Calculated properties

1. low cordierite Al4Mg2Si5O18: HSE06 calculated min. direct gap 6.72 eV
2. wurtzite ZnS (space group P6_3mc): r2SCAN+rVV10 K_0 81 GPa; vs experiment: bulk modulus 76 GPa (single crystal)